Computed values

Formula	Space group	System	Functional	Remark	Calculated band gap [eV]	expt.
hexagonal BaIrO₃	P6₃/mmc	-	r²SCAN+rVV10	-	0.00	BaIrO3 (9R, C2/m): optical gap 0.15 eV (single crystal, approximate, gap opening below the 180 K magnetic transition)
rhombohedral NaRuS₃	R3̄	-	PBEsol	-	0.00	-
rhombohedral Sc₃WHf₃N₈	R3̄m	-	BLYP	-	0.00	-
rhombohedral LaAlO₃	-	[11̄00], [112̄0] shear strain component = +2.4%	MGGAC	-	4.38	unstrained LaAlO3 (perovskite, R-3c): band gap 5.6 eV
tetragonal BeCu₂GeS₄	I4̄	(001)-plane biaxial strain: -1.5%	GW (G0W0@r²SCAN)	-	2.13	-
CsMnBr3	P63/mmc	+2% biaxial strain in the (0001) plane, other dimensions held	HISS	not the ground state	4.50	-
AlB2-type ZrB₂	P6/mmm	uniaxial [0001] strain of -1%	HSE06	-	0.00	-
triclinic C₁₈H₁₀Cl₂O₂S₂	P1̄	uniaxial [100] strain of -2.4%	LAK	-	1.46	unstrained C18H10Cl2O2S2 (P-1): optical gap 2.08 eV (295 K, optical spectroscopy)
MgAu2GeSe4	I-42m	-	PBEsol+D3(BJ)	-	0.00	-
tetragonal Ti₂NbMn₃	P4/mmm	uniaxial [001] strain of -1.5%	LDA	-	0.00	-
η2-AlCu	-	-	r2SCAN	-	0.00	band gap 0 eV (metallic, no gap)
Pb5SnSe6	P-3m1	+2% uniaxial strain along [0001]	HSE06	-	0.45	-
CsBrF6	R-3m	-	PBEsol	-	4.01	-
Sr2Mg2SiGe	P4mm	-	TM	-	0.00	-
monoclinic La₃Cu₂Sn₄	C2/m	with the lattice vectors of La₃Au₂Sn₄	HSEsol+SOC	-	0.00	-
rhombohedral CoHgF₂	R3̄m	collinear uudd ordering	vdW-DF2	-	0.00	-
cubic Sb	Im3̄m	at 2 GPa	HSEsol	-	0.00	Sb (amorphous) at ambient pressure: band gap 0.1 eV
AuCl3	P21/c	at 2 GPa	HSE06+D3	-	2.41	-
orthorhombic MgLaYO₄	Aem2	-	SCAN	-	4.31	-
Cs2Mg2KTlTe4	Cm	+4.5% shear strain between [100] and [010]	revPBE0	-	3.11	-
M'-type LuTaO₄	-	(010)-plane biaxial strain: +1.5%	HSE06	-	5.63	-
tetragonal Y₂Li₂In	P4/mbm	with the lattice vectors of Y₂Cu₂In	HSE06	-	0.00	-
orthorhombic Sc₃Ga	Immm	-	r2SCAN	-	0.00	-
orthorhombic CaZrO₃	Pnma	uniaxial [010] strain of -1.6%	CAM-B3LYP	-	8.83	-
monoclinic Ge₂Bi₂Te₅	Cm	(100)-plane biaxial strain: +1.6%	r2SCAN	-	0.27	-
CuAl2PSe2	I-4m2	-	r2SCAN	-	1.32	-
NbSe₂Cl₂	-	two-dimensional crystal, uniaxially strained in-plane by -2%, normal to a shortest lattice vector	HSE06	-	2.23	-
tetragonal FeCo₂Ga₃	P4/mmm	(001)-plane biaxial strain: +3%	r2SCAN	-	0.00	-
tetragonal PtAgRu₆	P4/mmm	-	HSE06	-	0.00	-
cubic BaPbO₃	-	-	vdW-DF-C09	-	0.00	-
monoclinic Sc₃SiCP₂N	Pm	-	HSE06	-	0.00	-
orthorhombic RuIrCo	Pmm2	-	r²SCAN-L	-	0.00	-